Calculated properties

Calculations on Mn2Ag4GaSi (R-3m) with PET-OMat-S (machine-learned potential) yield a ΔH_f of 0.2 eV atom⁻¹. Calculations on AlLaO3 (Imma, no. 74) with vdW-DF yield a ΔH_f of -3.5 eV atom⁻¹. Experiment gives AlLaO3 (perovskite, R-3c) a formation enthalpy of -1801.6 kJ/mol (298 K). With PBE, we obtain for In4TeSe2S (Cm, no. 8) a ΔH_f of -0.4 eV atom⁻¹. With r²SCAN, we obtain for ZrMoC2 (P3m1, no. 156) a ΔH_f of -0.1 eV atom⁻¹. Calculations on Hf3CN2 (P2/m) with PBEsol yield a ΔH_f of -1.7 eV atom⁻¹. Calculations on Sn3Th5 (P6_3/mcm, no. 193) with PBEsol yield a ΔH_f of -0.5 eV atom⁻¹. Experimentally, Sn3Th5 (P63/mcm) has a formation enthalpy of -510.4 kJ/mol (298 K, direct synthesis calorimetry). With r²SCAN, we obtain for WS3 (Cmcm, no. 63) (remark: doubtful) a ΔH_f of -0.2 eV atom⁻¹. Calculations on La2Au2GeSn (P3m1, no. 156) with PBEsol (remark: doubtful: it includes the strain energy of another functional's geometry) yield a ΔH_f of -0.8 eV atom⁻¹. Calculations on In8Sb5As3 (Pm) with PBE yield a ΔH_f of -0.1 eV atom⁻¹. Calculations on TiWHf2O8 (Cmm2, no. 35) with LDA (remark: doubtful: it includes the strain energy of another functional's geometry) yield a ΔH_f of -3.3 eV atom⁻¹. With r2SCAN+D3(BJ), we obtain for GaB7P8 (Pmm2, no. 25) a ΔH_f of 0.1 eV atom⁻¹. Calculations on Mn6HfGe6 (P6/mmm, no. 191) with r²SCAN (remark: doubtful: it includes the strain energy of another functional's geometry) yield a ΔH_f of -0.3 eV atom⁻¹. With PBE, we obtain for ordered ZnSe0.5S0.5 (P3m1, no. 156) a ΔH_f of -0.7 eV atom⁻¹. Calculations on Ta3ZrC4 (R-3m, no. 166) with PBE yield a ΔH_f of -0.7 eV atom⁻¹. Calculations on TaBiPb2S6 (C2/m, no. 12) with r2SCAN+rVV10 (remark: doubtful: it includes the strain energy of another functional's geometry) yield a ΔH_f of -0.7 eV atom⁻¹. With rSCAN, we obtain for Cs4SnS4 (P-43m) (remark: doubtful: it includes the strain energy of another functional's geometry) a ΔH_f of -1.2 eV atom⁻¹. With RPBE, we obtain for Mn2OS (P-4m2, no. 115) (remark: doubtful: it includes the strain energy of another functional's geometry) a ΔH_f of -1.1 eV atom⁻¹. Calculations on Pb2Ti2Te5 (P-3m1) with r2SCAN+rVV10 (remark: doubtful: it includes the strain energy of another functional's geometry) yield a ΔH_f of -0.6 eV atom⁻¹. With PBEsol, we obtain for Al7PtTi4 (Pmmm, no. 47) (remark: doubtful: it includes the strain energy of another functional's geometry) a ΔH_f of -0.5 eV atom⁻¹. With PBE+D3(BJ), we obtain for Sb2GaP2As (P3m1, no. 156) (remark: doubtful: it includes the strain energy of another functional's geometry) a ΔH_f of 0.2 eV atom⁻¹. With PET-OMat-S+D3(BJ) (machine-learned potential), we obtain for Al2InN3 (Immm) a ΔH_f of -0.7 eV atom⁻¹. With LDA, we obtain for GaYN2 (P3m1, no. 156) a ΔH_f of -1.2 eV atom⁻¹. With PBE, we obtain for Zn5MgO6 (Cm, no. 8) a ΔH_f of -1.6 eV atom⁻¹. With PBE+D3(BJ), we obtain for FeSbS4 (Cm, no. 8) a ΔH_f of -0.3 eV atom⁻¹.